Q: What does r2SCAN meta-GGA give for Sr2Mg2SiGe in P4mm (-1.5% uniaxial strain along [110])?
A: The volume is 26 Å³ per atom.

Task: estimate the r2SCAN meta-GGA result for Ti2MoAlC2 in P6_3mc, no. 186.
Answer: volume 12 Å³ per atom

Task: estimate the rev-vdW-DF2 result for caesium tin chloride in Pnma, no. 62.
Answer: formation energy -1.7 eV per atom

Task: estimate the HSE06 hybrid DFT result for RbCdAsBr3Cl3 in P1.
Answer: mean electron effective mass 1.28 electron masses

Q: What does DFT (PBEsol) give for NiIn2 in P4/mmm?
A: The elastic constant C13 is 68.10 GPa, the elastic constant C33 is 170.9 GPa, the elastic constant C44 is 33.56 GPa, the Drude plasma energy (mean over directions) is 6.643 eV, the Drude plasma energy (in the basal plane) is 6.619 eV and the Drude plasma energy (along c) is 6.690 eV.

Q: What does PET-OMat-S (machine-learned potential) give for Sn4GeSi3 in R3m?
A: The volume is 28 Å³ per atom.

Q: What does rev-vdW-DF2 give for elemental selenium in P3_121, no. 152 ([11-20], [0001] shear strain component = +1.5%)?
A: The energy relative to the unstrained cell is 0.597 meV/atom and the shear stress is 0.509 GPa.

Q: What does r2SCAN meta-GGA give for SrCaNi2Si2 in P4mm?
A: The lattice constant a is 4.093 Å, the lattice constant c is 7.117 Å, the density is 4.197 g/cm³, the mean distance to the nearest neighbour is 2.570 Å and the mean distance from Sr to its 8 nearest neighbours is 3.162 Å.

Q: What does r²SCAN+D3(BJ) give for SrRu2Ge2 in I4/mmm, no. 139?
A: The volume is 19 Å³ per atom.

Q: What does DFT (PBEsol) give for Cs2PbBr2ClI in I4mm, no. 107 (remark: doubtful: the cell and its end members may not have kept one structure)?
A: The energy of mixing from Cs2PbBr3I and Cs2PbCl3I in the I4mm structure is 11.99 meV/atom.

Task: estimate the HSE12s+SOC result for WNbC2 in R3m, no. 160.
Answer: density of states within about 0.2 eV of the Fermi level 0.308 states/eV per atom and mean Fermi velocity 5.725 10⁵ m/s

Q: What does SCAN+rVV10 give for La2Rh4NiPdB2 in I4/mmm, no. 139 ([001] axis strained uniaxially by +1.5%)?
A: The calculated band gap is 0.0 eV.

Task: estimate the HSE06 hybrid DFT result for SrPbC4N4S4 in C2, no. 5 (cell parameters taken from BaPbC4N4S4).
Answer: mean distance to the nearest neighbour 1.518 Å and mean distance from the Sr site to its 4 nearest neighbours 2.686 Å

Q: What does r²SCAN+rVV10 give for BiAuF6 in Fm-3m, no. 225 (remark: doubtful: a missing or small moment may come from starting with too little spin, or none)?
A: The density of states within about 0.2 eV of the Fermi level is 0.444 states/eV per atom.

Q: What does DFT (PBEsol) give for HfIr2In in I4/mmm, no. 139?
A: The resistivity at 300 K is 7 μΩ cm.

Q: What does r2SCAN meta-GGA give for Ca2InGaN2 in P4mm, no. 99?
A: The formation energy is -0.8 eV per atom.

In the lab, Si (Ia-3) shows a band gap of 0.03 eV (BC8, direct).
Task: estimate the r2SCAN meta-GGA result for Si in Ia-3.
Answer: calculated band gap 0.0 eV

Q: What does r2SCAN meta-GGA give for RbLiCd3O4 in Cm, no. 8 ([010] axis strained uniaxially by +1%)?
A: The volume is 16 Å³ per atom.

Q: What does optPBE-vdW give for Pb2Mn2S3Te in Pm, no. 6?
A: The largest spin moment on one atom is 4.012 μB.

Q: What does DFT (PBEsol) give for In6NP4As in R3, no. 146 (+2% (0001) biaxial strain, out-of-plane dimension fixed) (remark: without LO-TO splitting)?
A: The highest zone-center phonon frequency is 425 cm⁻¹.

Task: estimate the rev-vdW-DF2 result for arsenic dioxide in Im-3m, no. 229.
Answer: lowest optical phonon at the zone centre (negative if imaginary) 98.58 cm⁻¹

Q: What does LDA (VWN) give for cubic Laves phase NbCo2?
A: The density of states within about 0.2 eV of the Fermi level is 1.579 states/eV per atom.

Task: estimate the r2SCAN meta-GGA result for SrCu4Sb2 in R-3m, no. 166.
Answer: density 7.151 g/cm³, mean distance to the nearest neighbour 2.700 Å, lattice constant a 4.345 Å, lattice constant c 24.94 Å and mean distance from the Sb site to its 10 nearest neighbours 2.893 Å

Q: What does HSE06 hybrid DFT give for Mn2CoAl in F-43m, no. 216 ([001] axis strained uniaxially by -0.5%)?
A: The largest spin moment on one atom is 3.751 μB, the energy relative to the unstrained cell is 0.119 meV/atom and the uniaxial stress, positive in tension is -0.570 GPa.

Task: estimate the HSE06 hybrid DFT result for NaK2Rb2F5 in C2/m, no. 12.
Answer: calculated smallest direct gap 7.919 eV

Task: estimate the HSE06 hybrid DFT result for AlB3N3As in Cm, no. 8 (remark: doubtful: it includes the strain energy of another functional's geometry).
Answer: formation energy -0.6 eV per atom

Experiment gives unstrained FeS (P4/nmm) a volume of 17.03 Å³/atom (298 K, diffraction).
Task: estimate the DFT-LDA result for iron monosulfide in P4/nmm, no. 129 ([100] axis strained uniaxially by +2%).
Answer: volume 15 Å³ per atom

Q: What does DFT (PBEsol) give for MgB2GeO6 in R-3, no. 148?
A: The elastic Debye temperature is 787.0 K.

Q: What does r2SCAN meta-GGA give for PdTe5 in P-1?
A: The density of states within about 0.4 eV of the Fermi level is 0.437 states/eV per atom and the highest zone-centre vibration of the computed cell is 167.4 cm⁻¹.

In the lab, unstrained AuSn (P63/mmc) shows a volume of 22.35 Å³/atom (diffraction).
Q: What does r2SCAN meta-GGA give for yuanjiangite (AuSn) (+2.4% (0001) biaxial strain)?
A: The volume is 24 Å³ per atom.

Task: estimate the r2SCAN meta-GGA result for monoclinic hafnium molybdate in C2/c, no. 15 (+2% (001) biaxial strain).
Answer: energy relative to the unstrained cell 6.152 meV/atom and mean in-plane stress, positive in tension 3.648 GPa

Q: What does DFT (PBEsol) give for BaPtCu4 in P-6m2, no. 187?
A: The lowest optical phonon at the zone centre (negative if imaginary) is 67.64 cm⁻¹, the resistivity from phonons at 300 K (in the basal plane) is 22.33 μΩ cm, the resistivity from phonons at 300 K (along c) is 13.55 μΩ cm, the electron-phonon coupling constant λ is 0.210 and the electrons' mean free path at 300 K is 12.71 nm.